First-principles data

We ran r2SCAN on Br2 Cl2 Cu1 Tl2 [I4/mmm] (-1% biaxial strain in the (110) plane) and found that its out-of-plane strain normal to (110) is 0.612 %.
When Mn1 Na2 S2 [Ibam] is calculated with PBEsol (remark: not the ground state), the net spin moment is 1.00 Bohr magnetons per atom.
When Al3 As3 Bi2 In2 [Imm2] is calculated with OFR2, the near-Fermi-level density of states (DOS, window half-width ≈ 0.2 eV) is 0.070 states/eV per atom.
When tetragonal SrSnO3 [I4/mcm] (+3% biaxial strain in the (001) plane) is calculated with SevenNet-0 (machine-learned potential), the cell volume per atom is 14.3 Å3/atom. Experiment gives unstrained SrSnO3 (Pnma) a volume of 13.13 Å³/atom (diffraction).
When UPt2Si2 [I4/mmm] is calculated with PBEsol, the density is 13.81 g/cm³, the average nearest-neighbour interatomic distance is 2.506 Å, the a-axis lattice constant is 3.987 Å, the c is 10.35 Å and the average distance from the Pt site to its 4 nearest neighbors is 2.464 Å.
When Ta5 Te2 [I4/mmm] is calculated with LDA, the cell volume per atom is 20.1 Å3/atom.
We ran PBEsol on Ga2 Hf6 Ni1 [P-62m] (-1% uniaxial strain along [0001]) and found that its cell volume per atom is 18.5 Å3/atom.
When Bi3 O2 Se3 [I4/mmm] (at 6 GPa) is calculated with HSE06+D3(BJ), the theoretical bandgap energy is 0.66 eV.
We ran MACE-MPA-0 (machine-learned potential) on Cl2 F2 K1 Ru1 [P4/mmm] and found that its C44 is 10.26 GPa, its νH is 0.302, its polycrystalline longitudinal sound velocity is 4.985 km s⁻¹, its transverse wave speed cT in a polycrystalline solid is 2.654 km s⁻¹ and its Debye temperature from elastic constants is 316.3 K.
We ran RS-DDH on calcite-type gallium orthoborate and found that its theoretical bandgap energy is 7.17 eV.
We ran vdW-DF2 on V2AlC MAX phase [P63/mmc] and found that its theoretical bandgap energy is 0.00 eV. Experimentally, V2AlC (P63/mmc) has a band gap of 0 eV (MAX phase, a metal, no gap).
We ran r2SCAN on Co3 Fe3 Mn1 Pt1 [Pmm2] (+1.6% biaxial strain in the (010) plane) and found that its maximum first-shell bond length around cobalt is 3.053 Å and its out-of-plane strain normal to (010) is -1.090 %.
We ran MACE-MPA-0 (machine-learned potential) on Hg3 Mg1 S2 Se2 [R3m] (-2% biaxial strain in the (0001) plane) and found that its E(ε) − E(0) is 5.784 meV per atom and its mean in-plane stress σ∥ (positive = tensile) is -1.671 GPa.
We ran PBEsol on Bi1 Ca2 O1 Sb1 Sr2 [I4mm] and found that its ΔHf is -1.66 eV per atom.
We ran r2SCAN+D3(BJ) on β-acetonitrile (C2H3N) [Cmc21] (+4.5% uniaxial strain along [010], other dimensions held) and found that its E(ε) − E(0) is 1.162 meV per atom and its uniaxial stress (+ tensile, − compressive) is 0.785 GPa.
We ran PET-OMat-S (machine-learned potential) on N1 Ti1 V2 [P4/nmm] and found that its ΔHf is -0.91 eV per atom.